Simulation summary

Within DFT (r2SCAN), Ca2PtGa (Amm2) is found to have a volume per atom of 24.8 Å3/atom.
Rb2Bi2SnS6 (P-3) was studied in DFT (r2SCAN), where its volume per atom equals 29.5 Å3/atom.
Within DFT (r2SCAN), Ti3GaB2 (Pmmm) is found to have a volume per atom of 12.2 Å3/atom.
Mn2Cr4Ba3As6 (Immm) was studied in DFT (PBE), where its volume per atom equals 21.8 Å3/atom.
MgCN2 (R-3m) was studied in DFT (r2SCAN), where its volume per atom equals 10.8 Å3/atom.
Within DFT (r2SCAN), B2 ScIr (Pm-3m) is found to have a volume per atom of 16.6 Å3/atom. Measurements on ScIr (Pm-3m) find a volume of 16.48 Å³/atom (diffraction).
Within r2SCAN+U, NaVW2O8 (P2/c) is found to have a volume per atom of 11.7 Å3/atom.
BeLiBO3 (P-6) was studied in DFT (r2SCAN), where its volume per atom equals 8.0 Å3/atom. Experiment gives BeLiBO3 (P-1) a volume of 8.54 Å³/atom (293 K, diffraction).
Within DFT (PBE), Co5Mn4Li3Ge4 (P-43m) is found to have a volume per atom of 11.9 Å3/atom.
VCrLiO4F (P-1) was studied in r2SCAN+U, where its volume per atom equals 11.6 Å3/atom.
NbCuN2 (C2/m) was studied in r2SCAN+rVV10, where its volume per atom equals 12.3 Å3/atom.
Within r2SCANh, LaAuOS (P4/nmm) is found to have a volume per atom of 18.6 Å3/atom.
Within r2SCAN+rVV10, NaCuCl2 (R-3m) is found to have a volume per atom of 24.9 Å3/atom.
cubic TiSrO3 (Pm-3m) (no spin) was studied in DFT (PBE), where its volume per atom equals 12.2 Å3/atom. When TiSrO3 (Pm-3m) is measured, the volume is 11.85 Å³/atom (diffraction).
C2H2N3Cl (Cmc2_1) was studied in r2SCAN+D4, where its volume per atom equals 13.3 Å3/atom.
Within DFT (PBE), SnCs2P2 (Ibam) is found to have a volume per atom of 38.6 Å3/atom.
Within hybrid DFT (HSE06), CsTl4F5 (I-4) is found to have a volume per atom of 25.0 Å3/atom.
NaSr2GdTe4 (I-4m2) was studied in r2SCAN+rVV10, where its volume per atom equals 34.0 Å3/atom.
Sn2Rh4Zr3 (P-62m) was studied in DFT (r2SCAN), where its volume per atom equals 18.6 Å3/atom.
K3LuV2O8 (P-3m1) was studied in DFT (PBE), where its volume per atom equals 16.7 Å3/atom. As measured, it has a volume of 16.07 Å³/atom (293 K, diffraction).
Within r2SCAN+U+rVV10, AlScMnO4 (R3m) is found to have a volume per atom of 11.1 Å3/atom.
ZnPb2F6 (I4/mmm) was studied in DFT (r2SCAN), where its volume per atom equals 13.7 Å3/atom.
Within optB86b-vdW, IrSeI (Pnma) (no spin) is found to have a volume per atom of 25.0 Å3/atom.
AlTi2ScC4 (Immm) was studied in DFT (r2SCAN), where its volume per atom equals 10.4 Å3/atom.
Within DFT (r2SCAN), TaMnN2 (R-3m) is found to have a volume per atom of 10.7 Å3/atom.
Mn2CsCl6 (P2_1/m) was studied in r2SCAN+rVV10, where its volume per atom equals 26.4 Å3/atom.
Within r2SCAN+rVV10, NbTa2Br2Cl5 (C2/m) is found to have a volume per atom of 23.6 Å3/atom.
Hf5Lu (P-62m) was studied in DFT (r2SCAN), where its volume per atom equals 23.1 Å3/atom.
NbNI (Pmmn) was studied in r2SCAN+rVV10, where its volume per atom equals 22.0 Å3/atom.
IrP (P6_3/mmc) (no spin) was studied in DFT (PBE), where its volume per atom equals 15.0 Å3/atom.
Within r2SCAN+rVV10, NiMgS2 (R-3m) is found to have a volume per atom of 15.8 Å3/atom.
Ti5Cu3As6 (P-3m1) was studied in DFT (r2SCAN), where its volume per atom equals 16.5 Å3/atom.